First-principles data

1. ordered Si₂.₅Ge₀.₅C₂ (I4̄), under biaxial strain of -1% in the (001) plane: PBE out-of-plane strain normal to (001) 0.653 %
2. cubic LaAlO3 (Pm-3m), -1.2% biaxial strain in the (111) plane: MACE-MPA-0 (machine-learned potential) atomic volume 10.9 Å³ per atom [experiment: unstrained LaAlO3 (Pm-3m): volume 11.11 Å³/atom (diffraction)]
3. MnCdTe₂ (Cmmm), under biaxial strain of +2% in the (100) plane: PW91 net magnetic moment μ 0.00 μ_B/atom
4. Ni₂PdCoGe₄ (Pm), +0.75% [100] uniaxial strain: PBE density of states N(E) averaged over approximately EF ± 0.2 eV 0.315 states/eV per atom
5. NbMo3S8 (Imm2), -1.6% uniaxial strain along [100]: LDA (remark: doubtful) density of states N(E) averaged over approximately EF ± 0.4 eV 0.242 states/eV per atom
6. FeZnPBr, 2D sheet: PBE (remark: not the ground state; doubtful) electron work function 5.37 eV
7. CdAgMg₂ (Fm3̄m), external pressure of 2 GPa: PBEsol atomic volume 18.4 Å³ per atom
8. double perovskite tricalcium tungstate: PBE minimum distance from O to its nearest neighbors 1.935 angstrom, maximum first-shell bond length around oxygen 1.955 angstrom
9. ZrSi₂N₄ (R3m), under biaxial strain of +2.4% in the (0001) plane: PBE theoretical minimum direct energy gap 2.373 eV
10. Ni₂FeO₃ (P3̄m1): r2SCAN+rVV10 (remark: not the ground state) net magnetic moment μ 1.33 μ_B/atom
11. GeSi₂O₆ (C222), +1% [001] uniaxial strain: LDA theoretical minimum direct energy gap 4.605 eV
12. cotunnite-type barium chloride: PBE+D3(BJ) atomic volume 29.1 Å³ per atom [experiment: volume 29.24 Å³/atom (diffraction)]
13. Au3Ga (Pm-3m): WC density of states N(E) averaged over approximately EF ± 0.2 eV 0.376 states/eV per atom, mean Fermi speed 9.035 10⁵ m/s
14. GaScCu₂O₄ (P3̄m1): PBE ΔEf -1.83 eV per atom
15. 1T-nickel ditelluride (P3̄m1), -3% [0001] uniaxial strain: PBE+D3(BJ) a-axis length 3.868 angstrom, c-axis length 4.966 angstrom, crystallographic density Dx 8.103 g/cc, mean nearest-neighbour distance 2.575 angstrom, minimum distance from Te to its nearest neighbors 2.575 angstrom, maximum first-shell bond length around tellurium 2.575 angstrom [experiment: unstrained NiTe2 (C6, P-3m1): a = 3.86, c = 5.28 Å; unstrained NiTe2 (CdI2 type, P-3m1): density 7.73 g/cm³]
16. La-123 (La-123), under biaxial strain of +3% in the (001) plane: PBE (remark: doubtful) density of states N(E) averaged over approximately EF ± 0.4 eV 0.437 states/eV per atom
17. K2TaNbO6 (C2): r2SCAN+rVV10 (remark: doubtful: it includes the strain energy of another functional's geometry) ΔEf -2.74 eV per atom
18. Ni₆PtMn (Pmm2): MACE-MPA-0 (machine-learned potential) atomic volume 11.8 Å³ per atom
19. RbF (rubidium fluoride) (Fm3̄m): LDA static relative permittivity 6.1 [experiment: static permittivity 6.5 (NaCl structure, 300 K, 500 Hz to 20 MHz)]
20. ordered InSe₀.₅S₀.₅ (P6̄m2): PET-OMat-S+D3(BJ) (machine-learned potential) atomic volume 27.9 Å³ per atom
21. LuYTa2O8 (C2): r2SCAN theoretical minimum direct energy gap 4.791 eV
22. In₆P₅As (R3): GFN1-xTB (tight binding) B0 65 GPa
23. gamma-copper(I) bromide, -1% [111] uniaxial strain: GFN1-xTB (tight binding) lowest zone-centre optic mode frequency (negative when imaginary) 168.9 cm-1
24. ordered W₀.₅Mo₀.₅Se₂, 2D sheet: PBEsol electron affinity 3.81 eV